anti-La2O3-type Mg₃Sb₂
functional: r2SCAN
magnetic moment: 0.00 μB per atom

TbNa₃Cl₆ (space group R3)
functional: HSE06
remark: 4f levels left out
computed band gap: 6.80 eV

diboron trioxide (space group C2/c)
functional: a learned potential, on a structure that the potential relaxed and DFT didn't
volume by a learned potential, on a structure that it relaxed and DFT didn't: 11.47 Å³ per atom
formation energy by a learned potential, on a structure that it relaxed and DFT didn't: -2.639 eV per atom
energy above rivals by a learned potential, on a structure that it relaxed and DFT didn't: 48 meV per atom
experiment: B2O3 (P3121): volume = 9.05 Å³/atom (diffraction); B2O3 (α (hexagonal), P3121): formation enthalpy = -1272.8 kJ/mol (single crystal)

ThSnPo (space group I4/mmm)
functional: r2SCAN
plasma energy in r2SCAN: 2.80 eV
resistivity at 300 K of a square wire 8 nm wide in r2SCAN: 69.9 μΩ cm
phonon-limited resistivity at 77 K by Ziman's formula in r2SCAN: 5.75 μΩ cm
rise of the phonon-limited resistivity with temperature at 300 K in r2SCAN: 0.35 % per K
Drude lifetime of the electrons at 300 K: 21.8 fs
ratio of the highest to the lowest resistivity by direction in r2SCAN: 5.35

Na3Au3Bi2 (space group R-3m)
functional: r2SCAN+rVV10
formation energy: -0.31 eV per atom

delta-TaN (space group Fm-3m)
functional: r2SCAN
density: 15.21 g/cm³
states at Fermi level: 0.361 per eV per atom
experiment: density = 15.6 g/cm³ (δ, fcc)

defect chalcopyrite mercury selenogallate
functional: r2SCAN
hole mass in the heaviest direction: 0.84 mₑ
holes' distance to the next band at their edge: 0.00 eV
electrons' least distance to the next band, among the states near their edge: 1.68 eV
holes' least distance to the next band, among the states near their edge: 0.00 eV
distance from the electrons' edge to the other spin's: 0.00 eV
distance from the holes' edge to the other spin's: 0.00 eV

Na₅S₂Br (space group P3m1)
functional: r2SCAN+rVV10
density: 2.07 g/cm³
energy above competing phases: 66 meV/atom
cohesive energy: 3.00 eV/atom

GaKSbH (space group P3m1), temperature: 600, bands: hse06, carriers: electrons, doping: 19
functional: phonons at Γ and the response to a field (r2SCAN)
static permittivity, as AMSET was given it: 11.0
polar phonon's effective energy: 26 meV

BiPtH (space group P6̄m2)
functional: r2SCAN+rVV10
density: 14.42 g/cm³
cohesive energy: 3.52 eV/atom
states at Fermi level: 0.235 per eV per atom

RbKI₂O₆ (space group P2₁/c)
functional: r2SCAN
volume: 19.8 Å³ per atom

Zn3B7O13Cl (space group R3c)
functional: r2SCAN+rVV10
magnetic moment: 0.00 μB per atom

Rh6GeBiAs3 (space group P-6m2)
functional: r2SCAN
volume: 15.7 Å³ per atom

MnPd3N (space group Pm-3m)
functional: r2SCAN
root-mean-square Fermi velocity: 4.00 10⁵ m/s
excess of the majority spin's squared plasma frequency over the minority's: 0.0 eV²

GeSbTe₂ (space group R3̄m)
functional: r2SCAN
magnetic moment: 0.00 μB per atom

zinc(II) chloride (space group I4̄2d)
functional: r2SCAN, static, by perturbation theory
largest static d for like polarisations: 2.00 pm/V
powder-averaged static d: 1.47 pm/V

CaP₂Br₂ (space group P2₁)
functional: r2SCAN+rVV10
density-of-states mass of the electrons: 0.73 mₑ
electron mass in the lightest direction: 0.21 mₑ
electron mass in the heaviest direction: 9.92 mₑ
electrons' distance to the next band at their edge: 0.18 eV
density-of-states mass of the holes: 1.43 mₑ
hole mass in the lightest direction: 0.18 mₑ

AgK₄Cl₅ (space group I4)
functional: r2SCAN+rVV10
formation energy: -1.94 eV per atom

EuAl₂O₇B₂ (space group R32)
functional: r2SCAN
remark: the magnetic order is undecided
magnetic moment: 0.58 μB per atom

PbMg(CO3)2 (space group R-3), temperature: 300
functional: Boltzmann equation in PET-OMat, on a structure that the potential relaxed and DFT didn't
share of the lattice thermal conductivity that is tunnelling between modes at 300 K by the Boltzmann equation in a learned potential: 19 %
share of the heat-carrying phonons' scattering that is by four-phonon collisions at 300 K by the Boltzmann equation in a learned potential: 20 %
free path beyond which half of the heat is carried at 300 K by the Boltzmann equation in a learned potential: 8.5 nm

Sr₂AsI (space group R3̄m)
functional: HSE06
computed least direct gap: 2.27 eV

LaSrSb (space group I4/mmm)
functional: r2SCAN+rVV10
formation energy: -0.97 eV per atom

SrZn2As2 (space group P-3m1)
functional: r2SCAN+rVV10
formation energy: -0.81 eV per atom

YCuPb (space group P63mc)
functional: PBEsol
formation energy: -0.45 eV per atom

Bi₂RbF₇ (space group Pmmn)
functional: r2SCAN
static dielectric constant: 17.9

ThNaCsTe₃ (space group Cmcm)
functional: r2SCAN
volume: 40.4 Å³ per atom

RhMg₂ (space group I4/mmm)
functional: PBEsol
magnetic moment: 0.00 μB per atom

YGaGe (space group I41md)
functional: r2SCAN, from the optical spectrum
plasma energy of the free electrons: 2.81 eV

VTiC₂ (space group R3̄m)
functional: isotropic Eliashberg theory in PBEsol
superconducting temperature by isotropic Eliashberg theory: 2.6 K

ZnGa2GeO6 (space group R3), temperature: 300, carriers: electrons, doping: 19
functional: r2SCAN
mobility of electrons at 300 K by AMSET along the second-best axis: 284 cm²/(V s)
share of polar phonons in the pure crystal's scattering of electrons at 300 K: 90 %
rate at which polar phonons scatter electrons in the pure crystal at 300 K: 21.7 per ps
mobility with 10¹⁹ electrons per cm³ at 300 K by AMSET: 192 cm²/(V s)
conductivity with 10¹⁹ electrons per cm³ at 300 K by AMSET: 307 S/cm
peak figure of merit with electrons at 300 K for an assumed lattice: 0.11

Zr2S (space group P-3m1)
functional: r2SCAN+rVV10
formation energy: -1.27 eV per atom

LiYSe2 (space group R3m)
functional: r2SCAN+rVV10
volume: 24.4 Å³ per atom